First-principles data

formula; space group; system; method; remark; result; expt.
B2 HfCo; Pm-3m; at 4 GPa; DFT (PBEsol); not the ground state; "mean density of states in a window of roughly ±0.2 eV centred on E_F 1.012 states/eV per atom; ⟨v_F⟩ 3.757 10⁵ m/s; spin polarization near the Fermi level -11.77 %; product of resistivity and electron mean free path, averaged over directions 6.449 10⁻¹⁶ Ω m²"; -
tetragonal aluminum vanadium oxide (AlVO4); I-4m2, no. 119; -; CHGNet 0.3.0 (machine-learned potential); -; atomic volume 11 Å³ per atom; -
hexagonal indium sulfide (InS); P-6m2, no. 187; P = 1.5 GPa; PBE+D3(BJ); -; "calculated density 4.904 g cm⁻³; mean distance to the closest neighbouring atom 2.514 Å; minimum In–neighbor distance d_min 2.513 Å"; InS (Pnnm) at ambient pressure: density 5.18 g/cm³
monoclinic hafnium cobalt nickel silicide (HfCoNi2Si4); Pm, no. 6; -; r2SCAN meta-GGA; -; mean density of states in a window of roughly ±0.2 eV centred on E_F 0.475 states/eV per atom; -
trigonal scandium gallium nitride (Sc2GaN3); P-3m1, no. 164; constrained to the Sc2AlN3 lattice; GW (G0W0 from PBE); -; calculated lowest direct bandgap 2.902 eV; -
monoclinic Pd2HgAg intermetallic; C2/m, no. 12; -; LAK; -; calculated energy band gap 0.0 eV; -
hcp Fe; P63/mmc; -; DFT (PBEsol); -; "mean density of states in a window of roughly ±0.2 eV centred on E_F 1.182 states/eV per atom; ⟨v_F⟩ 3.789 10⁵ m/s; Voigt–Reuss–Hill shear modulus 207.4 GPa; VRH Young's modulus 513.0 GPa; C11 605.0 GPa; C12 195.1 GPa"; "Fe (bcc, Im-3m): shear modulus 81.6 GPa; Fe (α, Im-3m): Young's modulus 200 GPa"
tetragonal Nd2SbO2; I4/mmm, no. 139; (110)-plane biaxial strain: -2%; PET-OMat-S (machine-learned potential); -; atomic volume 21 Å³ per atom; -
cubic LuH2; -; -; DFT-LDA; -; atomic volume 10 Å³ per atom; volume 10.62 Å³/atom (diffraction)
monoclinic Ag4PdNiSn2 intermetallic; Pm, no. 6; (001)-plane biaxial strain: -1%; revTPSS; -; mean density of states in a window of roughly ±0.2 eV centred on E_F 0.402 states/eV per atom; -
orthorhombic cesium cobalt selenide (Cs2CoSe2); Ibam, no. 72; (100)-plane biaxial strain: +1.6%; r2SCAN meta-GGA; not the ground state; net magnetization 0.6 Bohr magnetons per atom; -
WMoO6; P4/mmm; -; PET-OMat-S (machine-learned potential); -; "C44 67.51 GPa; VRH Poisson's ratio 0.252; longitudinal sound speed in the polycrystalline material 8.171 km s⁻¹; polycrystalline shear wave velocity 4.703 km s⁻¹; Debye temperature (elastic) 643.3 K"; -
monoclinic W4Se5Te3; Pm, no. 6; -; optB88-vdW; doubtful: it includes the strain energy of another functional's geometry; formation energy per atom -0.3 eV atom⁻¹; -
hexagonal GaTlSeTe; P-6m2, no. 187; -; r2SCAN+rVV10; -; formation energy per atom -0.3 eV atom⁻¹; -
cubic Ni; Fm-3m, no. 225; (111)-plane biaxial strain: -1.5%; MACE-MPA-0 (machine-learned potential); -; "strain energy 7.215 meV atom⁻¹; mean in-plane stress σ_∥ (positive = tensile) -7.312 GPa"; -
trigonal Pb4C3Ge; P3m1, no. 156; -; DFT-LDA; -; atomic volume 20 Å³ per atom; -